First-principles data

| Compound | Symmetry | System | Method | Remark | Result | observed |
|---|---|---|---|---|---|---|
| NbCrGe | P-62m, No. 189 | - | r2SCAN+rVV10 | doubtful: it includes the strain energy of another functional's geometry | formation energy per atom -0.25 eV atom⁻¹ | - |
| NiSb2 | Pnnm | +1.6% biaxial strain in the (010) plane | PET-MAD-S 1.6 (machine-learned potential) | without LO-TO splitting | ω_max(Γ) 234 1/cm | - |
| LiYTe₂ | R3m, No. 160 | - | PET-OMat-S (machine-learned potential) | - | formation energy per atom -1.06 eV atom⁻¹ | - |
| In₂Ga₃AlN₆ | Pm, No. 6 | +1.5% (001) biaxial strain | PBE | - | strain energy per atom 5.521 meV per atom; direction-averaged in-plane stress σip (positive for tension) 4.598 GPa | - |
| ordered Ba₀.₂₅Ca₀.₇₅ | Fm-3m, No. 225 | - | PBEsol | - | isotropic shear modulus μ (Hill approximation) 8.65 GPa; Young's modulus (Voigt–Reuss–Hill average) 21.84 GPa; C11 20.01 GPa; C12 13.05 GPa; C44 15.63 GPa; VRH Poisson's ratio 0.263 | - |
| cubic dimagnesium stannide | - | - | r2SCAN | - | lowest zone-center optical phonon frequency (negative if imaginary) 193.5 1/cm | - |
| NiAs-type chromium(II) telluride | - | +2.4% (11-20) biaxial strain | BLYP | - | electronic DOS in a window of about ±0.2 eV centered on the Fermi energy 0.716 states/eV per atom; spin polarization around the Fermi energy 34.51 %; max. atomic spin moment ms 3.390 μ_B | unstrained CrTe (NiAs type, P63/mmc): ordered moment 2.45 μB (for Cr) |
| Cu₂ScGaO₄ | P-31m, No. 162 | - | PBE | - | theoretical electronic band gap 1.45 eV | - |
| In2PI | P3m1 | - | LDA | - | average volume per atom 27.0 Å3/atom | - |
| TiTa₂NbO₈ | Immm, No. 71 | +3% [100] uniaxial strain, lateral dimensions fixed | r2SCAN | - | electronic DOS in a window of about ±0.4 eV centered on the Fermi energy 0.595 states/eV per atom; strain energy per atom 9.920 meV per atom; uniaxial stress (tension positive) 9.236 GPa | - |
| ordered GaSe₀.₇₅S₀.₂₅ | P3m1, No. 156 | - | PBE+D3(BJ) | - | lowest zone-center optical phonon frequency (negative if imaginary) 20.67 1/cm | - |
| TiCu₂Al | P4mm, No. 99 | - | PBE | - | average volume per atom 13.9 Å3/atom | TiCu2Al (Fm-3m): volume 13.66 Å³/atom (diffraction) |